Computed values

As measured, AgF2 (orthorhombic, Pbca) has a density of 5.942 g/cm³. AgF2 in P42/mnm was studied in PBE+D3(BJ), where its crystallographic density Dx equals 5.388 g/cm³, its mean nearest-neighbor separation equals 2.071 Å, its unit-cell edge length a equals 5.023 Å, its lattice constant c equals 3.563 Å and its shortest interatomic distance involving Ag equals 2.071 Å.

Within DFT (PBEsol), Al2CS in #156 (remark: doubtful) is found to have a c33 of 166.4 GPa and a νH of 0.242.

As measured, unstrained BaZr0.5Ti0.5O3 (alloy, Pm-3m) has a band gap of 3.3 eV (diffuse reflectance). ordered BaZr0.5Ti0.5O3 in #225 (+0.5% uniaxial deformation along [110]) was studied in PBE0+D3(BJ), where its calculated band-gap energy equals 4.64 eV.

IrCo3Si4 in R3 was studied in GFN1-xTB (tight binding), where its G_VRH equals 62.25 GPa, its modulus of elasticity (Hill average) equals 166.6 GPa, its c11 equals 259.3 GPa, its c12 equals 136.7 GPa, its c13 equals 130.9 GPa and its c33 equals 232.7 GPa.

VPd3Ni2SiGe2 in #6 ((001) in-plane biaxial strain of -1.2%) was studied in DFT (PBEsol), where its unit-cell edge length a equals 6.071 Å, its b-axis lattice constant equals 3.528 Å, its lattice constant c equals 6.360 Å, its crystallographic density Dx equals 9.072 g/cm³, its mean nearest-neighbor separation equals 2.382 Å and its min. Pd–1NN distance equals 2.466 Å.

Al3NPAs in #156 was studied in PET-OMAD-S (machine-learned potential), where its c44 equals 36.17 GPa.

Within PET-MAD-S 1.6 (machine-learned potential), HfZr6CN6 in #8 is found to have a formation energy from the elements of -1.87 eV per atom.

Measurements on InP (F-43m) find a volume of 25.41 Å³/atom (diffraction). WZ InP was studied in PET-OMat-S+D3(BJ) (machine-learned potential), where its atomic volume equals 25.6 Å^3/atom.